DFT results

MgCd2Zn3O6 [P3m1, trigonal]; DFT-PBEsol; volume per atom: 13.1 Å3/atom
antiperovskite Ca3SnO [Pm-3m], -3% uniaxial strain along [111]; DFT-HSE06; volume per atom: 22.0 Å3/atom [experimental value: unstrained Ca3SnO (Pm-3m): volume = 22.59 Å³/atom (diffraction)]
Ta2AgBr12 [P-1, triclinic]; DFT (LDA); volume per atom: 26.9 Å3/atom
VFe [Pm-3m]; DFT-PBEsol; volume per atom: 11.4 Å3/atom [experimental value: volume = 12.32 Å³/atom (diffraction)]
Nb2GaAl3 [R-3m, rhombohedral], at 3 GPa; MACE-MPA-0 (machine-learned potential); volume per atom: 15.8 Å3/atom
BaMgTe2 [Cm]; r2SCAN+D4; volume per atom: 33.8 Å3/atom
CdGeAs2 [P-4m2]; PET-OMAD-S (machine-learned potential); volume per atom: 25.2 Å3/atom
antifluorite magnesium silicide, -1% biaxial strain in the (111) plane; DFT-r2SCAN; volume per atom: 20.8 Å3/atom [experimental value: unstrained Mg2Si (Fm-3m): volume = 21.22 Å³/atom (diffraction)]